First-principles data

[PBE+D3(BJ)] hexagonal MoW2NbS8 (P-6m2, #187), neutral S vacancy (site 3 of 4), 36-atom cell: average nearest-neighbor outward relaxation at the defect site = -0.023 angstrom, maximum host-atom displacement = 0.026 angstrom
[WC] Sn4S5Se3, atomically thin sheet (remark: doubtful): electron affinity χ = 5.2 eV
[DFT-HSE06] tetragonal Al3As2Sb (1 0 0) surface (I-4m2, #119), 4.2 Å film: theoretical direct gap Eg,dir = 2.235 eV
[DFT-r2SCAN] monoclinic Si5GeN8 (Pm, #6), neutral F interstitial, 28-atom cell, from the pure elements (remark: doubtful): defect formation energy = -0.2 eV
[DFT (LDA)] rhombohedral BiI3 (R-3, #148), atomically thin sheet, 2 layers: valence band maximum below the vacuum level = 6.5 eV [measured: BiI3 (R-3): ionisation energy = 6.3 eV (film, ultraviolet photoelectron spectroscopy)]
[DFT-PBEsol] tetragonal NiPtSi2 (P4mm, #99): average DOS within approximately ±0.2 eV of the Fermi level = 0.249 states/eV per atom, average Fermi velocity = 5.771 10⁵ m/s
[DFT (LDA)] cubic CsCl (Pm-3m, #221): cell parameter a = 3.968 angstrom, ρ_calc = 4.476 g cm⁻³, average nearest-neighbor distance = 3.436 angstrom, mean interatomic distance between cesium and its 8 nearest neighbouring atoms = 3.436 angstrom [measured: a = 4.11 Å (CsCl type, 298 K), density = 3.988 g/cm³ (single crystal, 298 K)]
[PET-OMAD-S (machine-learned potential)] monoclinic InSc4N5 (C2/m, #12): frequency of the lowest Γ-point optical mode (negative values denote imaginary frequencies) = 129.9 cm^-1
[vdW-DF] HfZrS4 (P21/m) (remark: doubtful: it includes the strain energy of another functional's geometry): heat of formation = -1.8 eV per atom
[PBE+D3(BJ)] trigonal AlGa2P2As (P3m1, #156), Sn dopant on a P site (next to 1 Al and 3 Ga), 25% Sn (remark: doubtful): net spin magnetic moment per cell = 0.303 Bohr magnetons, largest local magnetic moment (spin contribution) = 0.060 Bohr magnetons
[HSE06@PBE] 3R-MoS2 (R3m, #160), atomically thin sheet, 3 layers (remark: doubtful): valence band maximum below the vacuum level = 5.5 eV [measured: MoS2 (2H monolayer, P63/mmc): ionisation energy = 6.02 eV (monolayer, UPS)]
[EAM (force field)] rhombohedral AgNi (10-10) surface (R-3m, #166), 5.4 Å film: surface formation energy = 1.2 J/m²
[SevenNet-0 (machine-learned potential)] wurtzite ZnSe (10-10) surface, 10.3 Å film: surface formation energy = 0.3 J/m² [measured: ZnSe (F-43m): surface energy = 0.6 J/m² ((110) face, fracture energy, fracture experiments)]
[MACE-MPA-0+D3(BJ) (machine-learned potential)] rhombohedral BiNaS2 (11-20) surface (R-3m, #166), 4.0 Å film: surface formation energy = 0.5 J/m²
[rev-vdW-DF2] rhombohedral CaSrBrCl3 (R3m, #160): orientationally averaged effective hole mass (harmonic average) = 1.034 m_0
[DFT-PBE] delafossite CoPdO2 (R-3m, #166), Sb dopant on a Co site, 1 in 7: average DOS within approximately ±0.4 eV of the Fermi level = 0.412 states/eV per atom
[PET-OMat-S (machine-learned potential)] monoclinic Ni2Co3Si10 (C2/m, #12): V/N = 13 Å³ per atom
[HSE06@PBE] ZnTe (F-43m), (110) surface, 6.4 Å film: theoretical band gap = 2.1 eV [measured: bulk ZnTe (F-43m): band gap = 2.26 eV (298 K)]
[SevenNet-l3i5 (machine-learned potential)] hexagonal NiLa2Si3 (P-6m2, #187): heat of formation = -0.7 eV per atom
[DFT-PBE] trigonal SnPb2S2Se (P3m1, #156), neutral Pb vacancy (next to 6 S), under +1% of biaxial strain in the (0001) plane, 24-atom cell, from the pure elements: defect formation energy = 1.2 eV
[rSCAN] 2H-SiC (10-10) surface, 13.4 Å film, hydrogen-capped: theoretical band gap = 3.0 eV [measured: bulk SiC (2H, P63mc): band gap = 3.2 eV]
[DFT-r2SCAN] Si2CGe (P3m1), Ga substituting for Si (3-fold site), 1 in 18: substitution energy = -1.4 eV
[DFT-PBEsol] trigonal Al2PAs (11-20) surface (P3m1, #156), 7.9 Å film: valence band maximum below the vacuum level = 5.7 eV
[SevenNet-l3i5+D3(BJ) (machine-learned potential)] triclinic Sb6Se4Te5 (P1, #1), neutral Se on the Te site (site 5 of 5), 30-atom cell, from the pure elements: defect formation energy = -0.4 eV